{"compound": "BaSiAs2O8", "space_group": "C2/m", "method": "mBJ", "remark": "doubtful", "orientationally averaged effective hole mass (harmonic average) [m_0]": 2.801}
{"compound": "Ti4AlC2S", "space_group": "P-6m2", "method": "PBEsol+DMFT", "largest screened d-shell local moment in the paramagnetic phase [μB]": 0.060, "maximum equal-time d-shell moment [μB]": 1.552, "ratio of the quasiparticle effective mass to the band mass": 1.113}
{"compound": "gamma-magnesium hydride", "space_group": "Pbcn", "method": "PBE0", "computed lowest direct bandgap [eV]": 5.617}
{"compound": "MgBeSi2As4", "space_group": "I-4", "system": "-2% biaxial strain in the (001) plane", "method": "LDA", "V/N [Å3/atom]": 20}
{"compound": "Ti4GeN2", "space_group": "Cmcm", "system": "+3% uniaxial strain along [100], other dimensions held", "method": "r²SCAN", "DOS near EF (about ±0.4 eV) [states/eV per atom]": 0.472, "E_strain [meV/atom]": 10.32, "uniaxial stress σ (positive in tension) [GPa]": 8.859}
{"compound": "C4H6I2N2Zn", "space_group": "Cmcm", "system": "at 2 GPa", "method": "rVV10", "lowest optical phonon frequency at Γ (imaginary shown as negative) [cm-1]": -223.5}
{"compound": "calcium pyroantimonate (Ca2Sb2O7)", "space_group": "P21", "method": "r2SCAN+D3(BJ)-ATM", "formation energy per atom [eV per atom]": -2.3}
{"compound": "Cs2PbZn2S4", "space_group": "C2/m", "system": "+1.6% biaxial strain in the (001) plane", "method": "r2SCAN-L", "V/N [Å3/atom]": 28}
{"compound": "Bi4Sn3O12", "space_group": "I4/mmm", "system": "on the lattice of Bi4Ti3O12", "method": "r2SCAN+D3(BJ)", "orientationally averaged effective hole mass (harmonic average) [m_0]": 1.214}
{"compound": "MgInVCl6", "space_group": "P312", "method": "HSE12s", "computed E_gap [eV]": 0.0}
{"compound": "Co6CuAg", "space_group": "Pmm2", "system": "at 7.5 GPa", "method": "PBEsol+DMFT", "largest screened d-shell local moment in the paramagnetic phase [μB]": 1.219, "maximum equal-time d-shell moment [μB]": 1.724, "ratio of the quasiparticle effective mass to the band mass": 3.047}
{"compound": "InAlTe2", "space_group": "I4/mcm", "system": "started as I4/mcm", "method": "TM", "optical reflectivity at a wavelength of 589 nm [%]": 46.81, "refractive index n (λ = 589 nm)": 5.032, "optical constant k at λ = 589 nm": 1.206, "refractive index n (λ = 193 nm)": 1.079, "optical constant k at λ = 193 nm": 2.373}
{"compound": "Sn3GeTe4", "space_group": "P2/c", "system": "-1.5% uniaxial strain along [001]", "method": "PBEsol", "V/N [Å3/atom]": 29}
{"compound": "cubic potassium hexachlororhenate", "system": "-1.5% uniaxial strain along [001]", "measured": "unstrained K2ReCl6 (Fm-3m): volume = 26.64 Å³/atom (diffraction)", "method": "HSE06", "remark": "not the ground state", "V/N [Å3/atom]": 28}
{"compound": "Ta2Au2C", "space_group": "R-3m", "method": "SevenNet-l3i5 (machine-learned potential)", "elastic modulus C44 [GPa]": 46.75, "polycrystalline Poisson's ratio ν (Hill average)": 0.388, "longitudinal acoustic velocity (polycrystalline average) [km s⁻¹]": 4.027, "isotropic aggregate VS [km s⁻¹]": 1.722, "Debye temperature from elastic constants [K]": 231.0}
{"compound": "LaHfSbO6", "space_group": "P312", "system": "+0.5% biaxial strain in the (11-20) plane", "method": "SevenNet-0 (machine-learned potential)", "E_strain [meV/atom]": 0.404, "mean biaxial stress (tension positive) [GPa]": 0.878}
{"compound": "In5N2P2Sb", "space_group": "I-4m2", "method": "PET-OMat-S (machine-learned potential)", "K0 [GPa]": 67}
{"compound": "Ti6Y2N", "space_group": "P-3m1", "method": "HSE03", "V/N [Å3/atom]": 19}
{"compound": "Sr2CrTaO6", "space_group": "I4/m", "method": "PBEsol+U", "remark": "not the ground state", "net magnetization [μB/atom]": 0.3}
{"compound": "Cs2NaInBr6", "space_group": "Fm-3m", "method": "BEEF-vdW", "Voigt–Reuss–Hill shear modulus [GPa]": 9.00, "Young's modulus E in the Hill approximation [GPa]": 22.61, "elastic modulus C11 [GPa]": 28.70, "elastic modulus C12 [GPa]": 8.85, "elastic modulus C44 [GPa]": 8.43}
{"compound": "ordered BaS0.25Se0.75", "space_group": "R-3m", "method": "r²SCAN", "K0 [GPa]": 40}
{"compound": "Ba2LaTaO6", "space_group": "R-3", "system": "+0.75% uniaxial strain along [1-100]", "method": "HSE06", "cell length c [Å]": 14.87, "ρ [g/cm^3]": 7.123, "mean nearest-neighbor separation [Å]": 2.178, "minimum first-shell distance around O [Å]": 1.999, "longest O–neighbour distance in the first coordination sphere [Å]": 2.001, "mean strain normal to the load axis [%]": -0.334}
{"compound": "Ba4Hf3Se10", "space_group": "I4/mmm", "system": "on the lattice of Ba4Hf3S10", "method": "r²SCAN", "mean nearest-neighbor separation [Å]": 2.679, "mean radius of the first coordination shell around the selenium site [Å]": 2.518}
{"compound": "Co2AlPb2", "space_group": "P-3m1", "method": "MACE-MPA-0 (machine-learned potential)", "remark": "without LO-TO splitting", "top zone-centre optical mode [cm-1]": 340}
{"compound": "Sc2Se2S", "space_group": "R3m", "method": "r2SCAN+rVV10", "computed E_gap [eV]": 1.8}
{"compound": "Pb5SnS5Se", "space_group": "Pm", "method": "PET-OMat-S (machine-learned potential)", "V/N [Å3/atom]": 27}
{"compound": "TlGeTe3", "space_group": "P21/m", "system": "at 1.5 GPa", "method": "LDA", "remark": "doubtful: the cells may differ in a second way, such as a distortion that only some of them made, so their differences needn't come from the stated change", "DOS near EF (about ±0.2 eV) [states/eV per atom]": 0.424}
{"compound": "MnNi6Zn", "space_group": "P-6m2", "system": "-1.2% uniaxial strain along [1-100]", "method": "MACE-MPA-0 (machine-learned potential)", "E_strain [meV/atom]": 0.931, "uniaxial stress σ (positive in tension) [GPa]": -2.176}
{"compound": "C20H10N2", "space_group": "P-1", "system": "at 4 GPa", "method": "r2SCAN+D3(BJ)", "longest C–neighbour distance in the first coordination sphere [Å]": 1.442, "(V − V0)/V0 [%]": -15.36}
{"compound": "Rh3IrAl4", "space_group": "P4/mmm", "system": "at 5 GPa", "method": "TM", "DOS near EF (about ±0.2 eV) [states/eV per atom]": 0.260}
{"compound": "W2Mo2S5Te3", "space_group": "P3m1", "system": "-2.4% uniaxial strain along [11-20], other dimensions held", "method": "PET-OMat-S+D3(BJ) (machine-learned potential)", "E_strain [meV/atom]": 6.922, "uniaxial stress σ (positive in tension) [GPa]": -4.774}
{"compound": "gallium(II) sulfide (GaS)", "space_group": "R-3m", "system": "+1.2% uniaxial strain along [11-20]", "method": "TASK", "orientationally averaged effective hole mass (harmonic average) [m_0]": 0.595}